With WC, we obtain for perovskite LaTiO3 in Pnma, No. 62 (+1.5% (001) biaxial strain, out-of-plane dimension fixed) (remark: doubtful: the average over energy may be far from the value at the Fermi level itself, and can even change the other way) a D(E) averaged from about 0.4 eV below to about 0.4 eV above EF of 0.449 states/eV per atom. Calculations on InAl2PAs2 in I-4m2, No. 119 (under 2 GPa pressure) with PBE+D3 yield an electron effective mass m* of 0.12 mₑ. Calculations on ordered W0.5Mo0.5S2 in Pmma, No. 51 (under 1 GPa pressure) with PBE+D3(BJ) yield a unit-cell edge length a of 11.96 Å, a length of lattice vector b of 3.144 Å, a lattice parameter c of 5.446 Å, a ρ of 6.618 g/cc, an average nearest-neighbor distance ⟨dNN⟩ of 2.399 Å and a shortest bond length from S to its first coordination sphere of 2.396 Å. Calculations on an ultrathin sheet of GaTe with optB88-vdW yield an orientationally averaged effective hole mass (harmonic average) of 1.729 mₑ. Calculations on HfZrBr4Cl4 in P2, No. 3 (uniaxial strain ε = +3% along [100]) with PBE+D3(BJ) yield a computed band gap of 2.83 eV. Calculations on FeCoPt in C2/m, No. 12 (+3% (100) biaxial strain, out-of-plane dimension fixed) with DFT (PBEsol) yield a computed band gap of 0.00 eV. With DFT (PBE), we obtain for bcc Co a D(E) averaged from about 0.2 eV below to about 0.2 eV above EF of 1.476 states/eV per atom, a mean Fermi velocity ⟨vF⟩ of 3.276 10⁵ m/s, a spin polarisation of the electronic states near the Fermi level of -79.67 % and a maximum site-projected spin moment of 1.812 μ_B. Experiment gives Co (Im-3m) an ordered moment of 1.7 μB (film, for Co). With r2SCAN meta-GGA, we obtain for Y2O2Te in I4/mmm, No. 139 (remark: without LO-TO splitting) an ω_max(Γ) of 517 1/cm. Calculations on Cu3PTe4 in I-42m, No. 121 (biaxial ε∥ = +2%, (100) plane) with DFT (PBEsol) yield a mean atomic volume of 25.4 A^3/atom. Calculations on L12 Pt3Mn in Pm-3m with r2SCAN meta-GGA yield a mean atomic volume of 15.0 A^3/atom. Experimentally, it has a volume of 14.83 Å³/atom (diffraction). Calculations on ZnMn2Se4 in Fd-3m, No. 227 with DFT (PBE) yield a unit-cell edge length a of 10.69 Å, a ρ of 5.345 g/cc and an average nearest-neighbor distance ⟨dNN⟩ of 2.509 Å. Experiment gives it a = 10.9 Å (spinel). Calculations on V2O5 in I4/mmm, No. 139 with MACE-MPA-0 (machine-learned potential) yield a mean atomic volume of 16.0 A^3/atom. In experiments on V2O5 (Pmmn), the volume is 12.91 Å³/atom (diffraction). Calculations on CsLiTa2O6 in Amm2, No. 38 with DFT (PBE) yield an orientationally averaged effective hole mass (harmonic average) of 1.691 mₑ. Calculations on NbMoTiVSi4 in Pmm2, No. 25 (biaxial ε∥ = +1.2%, (010) plane) with DFT (PBEsol) yield a mean atomic volume of 14.6 A^3/atom. With DFT (PBEsol), we obtain for Li2IrFeO4 in R-3m a D(E) averaged from about 0.2 eV below to about 0.2 eV above EF of 0.672 states/eV per atom, a spin polarisation of the electronic states near the Fermi level of -19.03 % and a maximum site-projected spin moment of 3.903 μ_B. Calculations on FeMoPBi in P3m1, No. 156 with MACE-MPA-0 (machine-learned potential) (remark: without LO-TO splitting) yield an ω_max(Γ) of 346 1/cm.